DFT results

[r2SCAN+U] LaNiInRuO6 (space group P2/c): formation energy = -2.0 eV/atom
[r2SCAN+U+rVV10] TiW2O7 (space group Pnna): density = 7.84 g/cm³, energy above competing phases = 58 meV/atom
[r²SCAN] CaMgGe2 (space group P2_1/m): volume = 23 Å³/atom
[r²SCAN] La2Ni (space group Pnma), treated as non-magnetic: volume = 27 Å³/atom
[r²SCAN] Mn3Pd2 (space group Immm): formation energy = -0.4 eV/atom
[r²SCAN] KAuO2 (space group Pmmm): volume = 16 Å³/atom [lab value: volume = 15.75 Å³/atom (diffraction)]
[r2SCAN+U+rVV10] CrRuSbO7 (space group P-1): volume = 11 Å³/atom
[r²SCAN] Ge3Si (space group P3m1): formation energy = 0.0 eV/atom
[r²SCAN] Sc2GaN3 (space group Cmc2_1): volume = 13 Å³/atom
[r2SCAN+rVV10] BiRuO4 (space group C2): volume = 13 Å³/atom
[r2SCAN-L] K2Pd3Ge (space group R-3m): volume = 20 Å³/atom
[r²SCAN] FeCo4Al3 (space group P4/mmm) (remark: the magnetic order is undecided): largest atomic moment = 3.03 μB, magnetisation = 0.70 T, size of the spin polarisation at Fermi level = 45 %, lead of parallel spins over the best other order = 0.0 meV per magnetic atom
[HSE] Cs3SiH3I2 (space group P3m1): calculated band gap = 3.8 eV
[r²SCAN] LiAg2VO4 (space group Pmn2_1): volume = 13 Å³/atom
[r2SCAN+rVV10] rock-salt SnS (110): surface energy = 0.3 J/m2
[GGA-PBEsol] MnO3 (space group P2/c) (remark: the magnetic order is undecided): largest atomic moment = 0.20 μB, magnetisation = 0.00 T, size of the spin polarisation at Fermi level = 0.00 %, lead of parallel spins over the best other order = 0.0 meV per magnetic atom